Simulation summary

Crystal & Symmetry & experimental value & Method & Average volume per atom [A^3/atom] \\
\hline
Rb$_2$FeF$_4$ & I4/mmm, no. 139 & - & DFT-HSE06 & 17.7 \\
α-quartz BeF$_2$ & P3$_1$21, no. 152 & volume 11.21 Å³/atom (100 K, diffraction) & r²SCAN0 & 10.8 \\
CuZn$_2$GaTe$_4$ & I-42m, no. 121 & - & DFT-HSE06 & 28.3 \\
CaIr$_3$B$_2$ & P6/mmm, no. 191 & - & DFT-r2SCAN & 13.3 \\
ZnNiF$_5$ & C2/c, no. 15 & - & r²SCAN+U & 11.6 \\
SnO$_2$ & P3$_1$21, no. 152 & SnO2 (P42/mnm): volume 11.92 Å³/atom (diffraction) & DFT-r2SCAN & 16.7 \\
MgGaO(BO$_3$) & Pnma, no. 62 & - & r²SCAN+rVV10 & 9.3 \\
AuCu3-type ThSn$_3$ & - & volume 26.31 Å³/atom (diffraction) & r²SCAN+rVV10 & 26.3 \\
LuCu$_2$O$_4$ & I4$_1$/a, no. 88 & - & DFT-r2SCAN & 10.6 \\
Cu8Ga & I4/mmm & - & DFT-r2SCAN & 11.8 \\
Li4SrCa2Si2N6 & C2/m & - & DFT-r2SCAN & 11.4 \\
AgMg$_2$GaS$_4$ & I-42m, no. 121 & - & r²SCAN+rVV10 & 21.9 \\